Benchmark for ReCoB (Pnma)

Volume
- calculated, GGA-PBEsol: 9.72 Å³/atom
- calculated, SevenNet-l3i5 (machine-learned potential): 10.04 Å³/atom
- calculated, r2SCAN meta-GGA: 9.78 Å³/atom
- calculated, GGA-PBE: 9.99 Å³/atom
- measured: 9.94 Å³/atom (diffraction)